Ba6NaCd2In3 (Immm) | r²SCAN | cell volume per atom: 39 Å^3/atom
cubic ZnHg₃Te₄ (P-43m) | WC | cell volume per atom: 33 Å^3/atom
MnNi3Ga2 (P-3m1), -0.75% biaxial strain in the (0001) plane | SevenNet-0 (machine-learned potential) | cell volume per atom: 12 Å^3/atom
MgScPdNi (F-43m) | DFT-LDA | cell volume per atom: 15 Å^3/atom
CaSnO3 (R-3) | HSE | cell volume per atom: 13 Å^3/atom [experiment: volume 13.29 Å³/atom (diffraction)]
tetragonal PbMg₄SeTe₄ (I4/mmm) | LAK | cell volume per atom: 28 Å^3/atom
trigonal SeP₂O₆F₂ (P-3) | r2SCAN+D3(BJ) | cell volume per atom: 13 Å^3/atom
LaIrAl (P-62m) | r2SCAN+rVV10+SOC | cell volume per atom: 21 Å^3/atom
rhombohedral VB₂ (vanadium diboride) (R-3m), -0.8% uniaxial strain along [0001] | r²SCAN | cell volume per atom: 8 Å^3/atom [experiment: unstrained VB2 (P6/mmm): volume 7.82 Å³/atom (diffraction)]
La2ZnTiO6 (R-3) | r²SCAN | cell volume per atom: 12 Å^3/atom [experiment: La2ZnTiO6 (P21/c): volume 12.33 Å³/atom (diffraction)]
orthorhombic Ni₂CuAl (Fmmm) | SevenNet-0 (machine-learned potential) | cell volume per atom: 12 Å^3/atom
tetragonal GaAl₂PAs₂ (I-4m2) | GGA-PBEsol | cell volume per atom: 22 Å^3/atom